At the r²SCAN+rVV10 level, NaCd30MoTe24Se8 in Cmm2 shows a volume of 32.9 Å³ per atom.
When Sr2Sb2O7 (Imma) is measured, the band gap is 3.86 eV. At the HSEsol level, cubic strontium pyroantimonate in Fd-3m, #227 shows a theoretical band gap of 0.28 eV.
At the r2SCAN meta-GGA level, tetragonal CdNa<sub>2</sub>SiSe<sub>4</sub> in P-42<sub>1</sub>m, #113 shows a volume of 28.3 Å³ per atom.
In the lab, MgAl2O4 (Fd-3m) shows a formation enthalpy of -2299.9 kJ/mol (298 K). At the r²SCAN+U level, orthorhombic magnesium aluminum oxide in Imma, #74 shows a formation energy of -3.30 eV per atom.
According to r2SCAN meta-GGA, monoclinic ZnFe<sub>2</sub> in C2/m, #12 has a formation energy of 0.00 eV per atom.
At the r2SCAN meta-GGA level, tetragonal BiMnHf in P4/nmm, #129 (spin polarisation off) shows a density of 12.25 g/cm³, a cohesive energy of 3.81 eV/atom and a states at Fermi level of 0.337 per eV per atom.
According to HSE06+D3, orthorhombic GaLiRbCsAs<sub>2</sub> in Cmce, #64 has a theoretical least direct gap of 1.59 eV, a theoretical band gap with spin-orbit coupling of 1.44 eV, a density of 4.79 g/cm³ and an energy above competing phases of 9 meV/atom.
Measurements on KOH (P21/m) find a formation enthalpy of -424.7 kJ/mol (298 K). According to r2SCAN meta-GGA, monoclinic potassium hydroxide in P2<sub>1</sub>/c, #14 has a formation energy of -1.44 eV per atom.
At the HSE06 hybrid DFT level, rhombohedral Gd<sub>15</sub>PbO<sub>24</sub> in R-3, #148 shows a theoretical band gap of 2.15 eV.
According to DFT (PBEsol), monoclinic SbS in C2/c, #15 has a magnetic moment of 0.00 μB per atom.
At the r2SCAN meta-GGA level, a (1 0 0) slab of cubic MgTm<sub>6</sub>S<sub>8</sub> in Fm-3m, #225 (remark: on the TmS side of (100), next to Tm) shows a barrier to splitting adsorbed H2 in r2SCAN of 0.73 eV, a barrier to splitting gaseous H2 in r2SCAN of 0.59 eV, an energy of H2's fragments side by side in r2SCAN of -0.16 eV and a transition-state energy for splitting H2 in r2SCAN of 0.59 eV.
According to r2SCAN meta-GGA, the point defect H<sub>i</sub> in monoclinic Ti<sub>20</sub>La<sub>3</sub>N<sub>30</sub> in P2/m, #10 has a binding energy of one added H atom of 1.94 eV, a volume that one added H atom takes up of -0.5 Å³ and a change of the cell's net moment with one H atom added of 0.00 μB.
According to DD-RSH-CAM with spin-orbit coupling, trigonal Sn<sub>2</sub>Ca<sub>2</sub>Li<sub>2</sub>Te<sub>5</sub> in P-3m1, #164 has a theoretical band gap of 1.61 eV.
At the r2SCAN meta-GGA level, the point defect V<sub>Al</sub><sup>0</sup> in hexagonal Al<sub>4</sub>HfC<sub>4</sub> in P-6m2, #187 (μ_Al at the Al-rich limit) shows a formation energy of 1.19 eV.
At the r²SCAN+rVV10 level, Sr8ON4 in F-43m shows a bulk modulus of 46 GPa.
Measurements on TaSiAs (P4/nmm) find a highest zone-centre phonon of 420 cm⁻¹ (nanostructure, Raman). According to r²SCAN, harmonic, tetragonal TaSiAs in P4/nmm, #129 has a lowest optical phonon at Γ (negative if imaginary) by r2SCAN of 94 cm⁻¹, a highest phonon at Γ without the LO shift by r2SCAN of 420 cm⁻¹, a lowest phonon among the waves that double the cell (negative if imaginary) by r2SCAN of 59 cm⁻¹, a most imaginary phonon (negative, or 0 if there is none) by r2SCAN of 0 cm⁻¹, a top of the phonon spectrum by r2SCAN of 471 cm⁻¹ and a mean phonon frequency by r2SCAN of 230 cm⁻¹.
According to r2SCAN meta-GGA, tetragonal RaBa<sub>3</sub>SrO<sub>9</sub> in P4/nmm, #129 has a formation energy of -2.17 eV per atom.
According to r2SCAN meta-GGA, a (01-15) slab of rhombohedral Al<sub>3</sub>CuLu<sub>2</sub> in R-3m, #166 has a surface energy of 1.55 J/m².
At the r²SCAN+U level, rhombohedral Mn<sub>3</sub>Si<sub>2</sub>O<sub>25</sub>P<sub>6</sub> in R-3, #148 shows a largest atomic moment of 2.55 μB, a magnetisation of 0.00 T and a lead of parallel spins over the best other order of -7 meV per magnetic atom.
At the a fit to the RPA's screening (on r²SCAN's bands) level, monoclinic BiAlB<sub>2</sub>O<sub>6</sub> in C2, #5 shows an inverse range of the screening of 1.36 Å⁻¹.
According to DFT (PBEsol), Li4MgPd4Cu in Cmmm has a formation energy of -0.37 eV per atom.
According to r²SCAN+rVV10, trigonal Th<sub>2</sub>CsAs<sub>2</sub>P in P-3m1, #164 has a bulk modulus of 53 GPa.
At the r²SCAN+rVV10 level, triclinic Y<sub>4</sub>Si<sub>9</sub> in P1, #1 shows a magnetic moment of 0.00 μB per atom.
At the r²SCAN+U level, VReO6 in P1 (no spin) shows a volume of 12.4 Å³ per atom.